DFT results

compound  symmetry  system  method  remark  average volume per atom [A^3/atom]  lab value
Al₃BN₂P₂  P-4m2, tetragonal  at p = 8 GPa  PBEsol  -  12.2  -
In₂Zn₂NiPdNb₂  P-4m2, tetragonal  -  r²SCAN+rVV10  -  16.0  -
Al₄PAs₂Sb  Pmm2, orthorhombic  -  PBEsol  -  23.6  -
MgSe  P42/mnm  +1.6% biaxial strain in the (100) plane  r2SCAN  -  27.4  -
zircon-type BTaO₄  -  -  r2SCAN  -  8.9  volume 8.82 Å³/atom (diffraction)
Mg2Hg2SeS3  Pm  -  HSE06  -  25.1  -
InGa2AlSb4  P-42m  -  HSE06  -  30.5  -
PNO2F6  Cmmm  at 1.5 GPa  PBEsol+D3  doubtful: it relaxed to a cell whose proportions differ from the given one's by over 8%  10.5  -
TiCoAl  I4mm  -1.5% uniaxial strain along [001]  LDA  -  12.7  -
GaAlAg₂S₄  I-4, tetragonal  -  PBEsol+D3(BJ)  -  20.2  -
HgSnCd₂S₂Te₂  Cm, monoclinic  -  PET-OMat-S (machine-learned potential)  -  32.8  -
AlAg₂Lu  Fm-3m, cubic  -  r2SCAN  -  18.8  -
Ba3NBi  P63/mmc  -  HSE06  -  34.3  -
Hf2CoSn3  Cmmm  -  SevenNet-0 (machine-learned potential)  -  23.2  -
AuNi₂  Fd-3m, cubic  -  PET-OMat-S (machine-learned potential)  -  13.0  -
LaCuSi3  Fmm2  -  PBEsol  -  17.3  -
Ga₂Tl₂Se₃Te  R3m, rhombohedral  (0001) in-plane biaxial strain of +0.8%  rVV10  -  30.6  -
GaInAlBAs₄  Pm, monoclinic  at p = 3 GPa  PET-OMat-S (machine-learned potential)  -  21.4  -
SrRaSTe  R3m, rhombohedral  -  r2SCAN  -  36.9  -
CdCa₂Br₆  C2/m, monoclinic  -  SevenNet-l3i5+D3(BJ) (machine-learned potential)  -  31.0  -
SrCuAg  P-6m2  -  PBEsol  -  23.5  -
ZnCdRb₂P₂  P-6m2, hexagonal  -  PET-MAD-S 1.6+D3(BJ) (machine-learned potential)  -  27.5  -
ZnSe  -  -  PBEsol  -  22.4  volume 22.76 Å³/atom (diffraction)
GaAuNi₂  Cmmm, orthorhombic  -  HSE06  -  13.1  -
ZnMgS₂  I-42d, tetragonal  at p = 4 GPa  MACE-MPA-0 (machine-learned potential)  -  20.5  -
Sn₃Zr₂S₇Se₃  P3m1, trigonal  -  rVV10  -  24.3  -
SnNiCo₃Y  P2/m, monoclinic  -  r2SCAN  -  15.6  -
CuAuNi₂  Cmmm, orthorhombic  -  WC  -  12.5  -
Mg₄SSeTe₂  P3m1, trigonal  -  PBEsol  -  28.6  -
InKS  P2₁/m, monoclinic  -  PBEsol+D3(BJ)  doubtful: it relaxed to a cell whose proportions differ from the given one's by over 8%  26.2  -
Si₅C₂Ge₃  R3m, rhombohedral  at p = 6 GPa  r²SCAN+SOC  -  15.7  -
Sc8Zr2ZnHg  I4/mmm  -  LDA  -  21.0  -